DFT results

Measurements on unstrained BP (F-43m) find a band gap of 2.0 eV (300 K). Within DFT-HSE06, c-BP (-3.6% uniaxial deformation along [001], cell otherwise fixed) is found to have a calculated band-gap energy of 1.38 eV.
Within PBEsol+DMFT, CrCu5 (P4/mmm, No. 123) (keeping the CrNi5 lattice) is found to have a calculated band-gap energy of 0.00 eV.
CaSn2Te3 (P-3m1, No. 164) was studied in DSH, where its calculated band-gap energy equals 0.87 eV.
KO2Cl (C2/c) was studied in DD-r2SCANH, where its calculated band-gap energy equals 7.63 eV.
HfMoGa (P4/nmm, No. 129) was studied in DFT-HSE06, where its calculated band-gap energy equals 0.00 eV.
PbHg2TeSSe (P21, No. 4) was studied in WC, where its calculated band-gap energy equals 1.27 eV.
Si3P4 (P31c) was studied in DD-r2SCANH, where its calculated band-gap energy equals 1.46 eV.
Sr2CAs2BrI (Cm, No. 8) was studied in DFT (LDA), where its calculated band-gap energy equals 1.09 eV.
Within DFT (LDA), Mo2PtNi (Pmm2, No. 25) (keeping the Mo2PtAg lattice) is found to have a calculated band-gap energy of 0.00 eV.
ScCoIr2B2 (Cccm, No. 66) was studied in DFT-r2SCAN, where its calculated band-gap energy equals 0.00 eV.
Within DFT-HSE06, Ag2GeTe2S (Cmc21, No. 36) is found to have a calculated band-gap energy of 0.71 eV.
Within DFT-HSE06, Ti2Ta2Cr (P-1, No. 2) is found to have a calculated band-gap energy of 0.00 eV.
In experiments on unstrained TiRu (B2, Pm-3m), the band gap is 0 eV (a metal, no gap). B2 TiRu (Pm-3m) (-1.5% uniaxial strain along [111]) was studied in WC, where its calculated band-gap energy equals 0.00 eV.
Rb2TlInO4 (P2/m) was studied in r2SCAN0, where its calculated band-gap energy equals 3.46 eV.
Within evGW0@PBEsol, perovskite LaYO3 (biaxial ε∥ = +2.4%, (001) plane) is found to have a calculated band-gap energy of 7.84 eV.
Within PBEsol0, Ag2GaScS4 (I-4, No. 82) is found to have a calculated band-gap energy of 3.58 eV.
D1a Ni4W was studied in DFT-HSE06, where its calculated band-gap energy equals 0.00 eV.
Ni2Te (P63/mmc, No. 194) was studied in r2SCAN+rVV10, where its calculated band-gap energy equals 0.00 eV.
Ti2IrPtGe2 (P-4m2, No. 115) was studied in DFT-PBEsol, where its calculated band-gap energy equals 0.00 eV.
Experimentally, unstrained Co2MnGa (L2_1 full Heusler, Fm-3m) has a band gap of 0 eV (metallic, no gap). Heusler Co2MnGa (Fm-3m) (+1.5% uniaxial strain along [111]) was studied in DFT-HSE06, where its calculated band-gap energy equals 0.00 eV.
PdNiB2 (Pmn21, No. 31) was studied in DFT-HSE06, where its calculated band-gap energy equals 0.00 eV.
Al2PSb (R3m) (+2.4% biaxial strain in the (0001) plane, other dimensions held) was studied in TASK, where its calculated band-gap energy equals 1.58 eV.
CaAgRhH6 (F-43m, No. 216) (-0.75% [001] uniaxial strain) was studied in DD-r2SCANH, where its calculated band-gap energy equals 3.89 eV.
In the lab, CuAlS2 (phase not stated) shows a band gap of 3.58 eV (single crystal, 10 K, continuum limit of Γ4 exciton series, E parallel to c, excitonic reflectivity). Within DFT-HSE06, CuAlS2 (P42/m) is found to have a calculated band-gap energy of 4.12 eV.
Within DFT-HSE06, NaLiHgSiSe4 (I-4) is found to have a calculated band-gap energy of 1.81 eV.
Sr4PbSe5 (I4/m, No. 87) (keeping the Sr4PbS5 lattice) was studied in HISS, where its calculated band-gap energy equals 2.72 eV.
Within DFT-PBEsol, MgTiN2 (R-3m, No. 166) (biaxial ε∥ = +1%, (0001) plane) is found to have a calculated band-gap energy of 0.39 eV.
Within GAM, Ca2LaNbO6 (R3, No. 146) (biaxial ε∥ = -2%, (0001) plane) is found to have a calculated band-gap energy of 3.65 eV.
Within DFT-HSE06, PbNb2O6 (C2/m, No. 12) (biaxial ε∥ = +3%, (001) plane) is found to have a calculated band-gap energy of 3.80 eV.
PbCaS2 (R-3m, No. 166) was studied in DFT-HSE06, where its calculated band-gap energy equals 2.42 eV.
SnGe4C (I-4m2, No. 119) (biaxial ε∥ = +0.75%, (001) plane) was studied in DFT-HSE06, where its calculated band-gap energy equals 0.00 eV.
Within optB88-vdW, Li2Ga2S3Se (C2) is found to have a calculated band-gap energy of 2.51 eV.